Task: estimate the DFT-r2SCAN result for Pb5HgSe3Te3 in P3m1 (remark: without LO-TO splitting).
Answer: top optical phonon 137 cm-1

Q: What does DFT-PBEsol give for SrPb2Br5Cl in Cm?
A: The energy of formation is -1.48 eV/atom.

Q: What does DFT-HSE06 give for Ga7N5As2 in R3m?
A: The density of states within about 0.4 eV of the Fermi level is 0.087 states/eV per atom.

Task: estimate the DFT-r2SCAN result for strontium platinum zinc silicide (SrPtZn2Si) in I4mm.
Answer: energy of formation -0.61 eV/atom

Q: What does DFT-r2SCAN give for Tc2As3P5 in P1?
A: The energy of formation is -0.32 eV/atom.

Task: estimate the DFT-r2SCAN result for Sc2O2S in C2/c.
Answer: transverse speed of sound in a polycrystal 3.720 km/s and elastic Debye temperature 517.1 K

Q: What does r²SCAN+SOC give for TaMo4W intermetallic in Amm2?
A: The density of states within about 0.4 eV of the Fermi level is 0.473 states/eV per atom and the energy of mixing from Ta5W and Mo5W in the Cmmm structure is -91.45 meV/atom.

Q: What does DFT-r2SCAN give for ScSnN in P-6m2?
A: The density is 5.637 g/cm³, the mean distance to the nearest neighbour is 2.398 Å, the lattice constant a is 3.345 Å, the lattice constant c is 10.80 Å and the mean distance from the Sn site to its first shell of neighbours is 3.119 Å.

Task: estimate the DFT-HSE06 result for silver platinum antimonide (AgPtSb) in F-43m.
Answer: lowest optical phonon at the zone centre (negative if imaginary) 124.0 cm⁻¹

Task: estimate the DFT-PBEsol result for LaPdSn intermetallic in P-62m (+4.5% uniaxial strain along [11-20]).
Answer: lowest optical phonon at the zone centre (negative if imaginary) 69.97 cm⁻¹

Task: estimate the rVV10 result for PbBrI in R-3m (-1% biaxial strain in the (0001) plane) (remark: without LO-TO splitting).
Answer: top optical phonon 133 cm-1

Experimentally, Y3TaO7 (C2221) has a volume of 13.17 Å³/atom (diffraction).
Task: estimate the DFT-r2SCAN result for yttrium tantalum oxide (Y3TaO7) in Cmcm.
Answer: volume 13.2 Å³/atom

Q: What does DFT-HSE06 give for Mg3ZnSTe3 in R3m?
A: The theoretical band gap is 2.29 eV.

Q: What does PET-OMat-S (machine-learned potential) give for SrNiCuAl intermetallic in R3m?
A: The bulk modulus is 59 GPa.

Q: What does DFT-r2SCAN give for Y3Sc2Al2N7 in I4/mmm?
A: The theoretical band gap is 0.56 eV.

As measured, C4S6 (P21/c) has a volume of 19.62 Å³/atom (293 K, diffraction).
Task: estimate the BEEF-vdW result for C4S6 in P21/c (remark: doubtful: it relaxed to a cell whose proportions differ from the given one's by over 8%).
Answer: volume 23.0 Å³/atom

Task: estimate the DFT-r2SCAN result for RbHSe in P-1.
Answer: static permittivity 5.5

Q: What does DFT-r2SCAN give for Fe4Pd5 intermetallic in I4/mmm (remark: without LO-TO splitting)?
A: The top optical phonon is 232 cm-1.

Q: What does DFT-r2SCAN give for hafnium titanium oxide (Hf2Ti2O) in P4/mmm?
A: The lowest optical phonon at the zone centre (negative if imaginary) is 131.4 cm⁻¹.

Task: estimate the DFT-PBEsol result for K2MgGeSe4 in I-42m (+3.6% biaxial strain in the (110) plane).
Answer: volume 27.4 Å³/atom

Q: What does DFT-r2SCAN give for ordered YSb0.75As0.25 in Pm-3m?
A: The volume is 28.7 Å³/atom.

Q: What does PET-OMAD-S (machine-learned potential) give for NaGaGeS4 in I-4?
A: The elastic constant C44 is 11.31 GPa, the Poisson's ratio (Hill average) is 0.330, the longitudinal speed of sound in a polycrystal is 3.523 km/s, the transverse speed of sound in a polycrystal is 1.777 km/s and the elastic Debye temperature is 205.8 K.

Q: What does DFT-r2SCAN give for Mg3STe2 in Imm2?
A: The static permittivity is 7.2.

Task: estimate the DFT-PBEsol result for NbMoPt6Zn4 intermetallic in I4/mmm.
Answer: energy of formation -0.56 eV/atom